Q: What does DFT-PBEsol give for Ag4Cu3Sn3 (space group Amm2) (at 10 GPa)?
A: The density of electronic states g(E) within roughly 0.2 eV on either side of the Fermi level is 0.283 states/eV per atom.

Task: estimate the DFT-PBE result for Mg<sub>3</sub>Hg<sub>2</sub>ZnTe<sub>6</sub> (space group P3m1).
Answer: E<sub>f</sub> -0.55 eV atom⁻¹

Q: What does DFT-PBEsol give for TiSiN2O (space group Cc)?
A: The computed E<sub>g</sub>^dir is 2.490 eV.

Q: What does DFT-PBE give for Pb<sub>6</sub>SSe<sub>5</sub> (space group C2/m)?
A: The cell volume per atom is 29.6 A^3/atom.

Q: What does DFT-PBEsol give for YSc<sub>2</sub>InN<sub>4</sub> (space group Cccm)?
A: The E<sub>f</sub> is -1.43 eV atom⁻¹.

Q: What does DFT (r2SCAN) give for InGa<sub>3</sub>P<sub>4</sub> (space group P3m1)?
A: The cell volume per atom is 21.6 A^3/atom.

Q: What does DFT-PBE give for Ag<sub>3</sub>SbSe<sub>3</sub> (space group R3c)?
A: The E<sub>f</sub> is -0.13 eV atom⁻¹.

Task: estimate the rev-vdW-DF2 result for Li<sub>2</sub>AgPb (space group F-43m).
Answer: C44 33.01 GPa and Poisson's ratio (Voigt–Reuss–Hill average) 0.325

Q: What does DFT-PBEsol give for MgZnO2 (space group Pmc21) (-0.8% uniaxial strain along [100])?
A: The conduction-band effective mass is 0.27 m₀.

Task: estimate the PET-OMat-S (machine-learned potential) result for ZrTi2PdSi4 (space group Pm) (+0.5% biaxial strain in the (010) plane).
Answer: cell volume per atom 15.8 A^3/atom

Task: estimate the PBE+U result for Mn4Pb2O9F2 (space group C2/m).
Answer: E<sub>f</sub> -1.86 eV atom⁻¹

Q: What does PET-OMAD-S (machine-learned potential) give for In4Se3 (space group Pnnm) (+2.4% biaxial strain in the (001) plane)?
A: The energy difference ΔE with respect to the unstrained lattice is 4.627 meV atom⁻¹ and the average in-plane stress (tensile positive) is 1.124 GPa.

Task: estimate the CHGNet 0.3.0 (machine-learned potential) result for hexagonal Na<sub>3</sub>P (space group P6<sub>3</sub>/mmc).
Answer: G<sub>Hill</sub> 8.77 GPa, VRH Young's modulus 23.87 GPa, C11 45.30 GPa, C12 28.25 GPa, C13 15.37 GPa and C33 49.40 GPa

Q: What does MS2 give for tetragonal SrZrO<sub>3</sub> (space group I4/mcm)?
A: The computed energy band gap is 4.08 eV.

Q: What does PET-OMat-S (machine-learned potential) give for LaF<sub>3</sub> (space group Pnma) ([100] axis strained uniaxially by +0.5%)?
A: The cell volume per atom is 14.6 A^3/atom.
Experimentally, unstrained LaF3 (P-3c1) has a volume of 13.69 Å³/atom (diffraction).

Task: estimate the WC result for K2SnTe3 (space group Cmce) (-2.25% biaxial strain in the (010) plane).
Answer: computed energy band gap 0.92 eV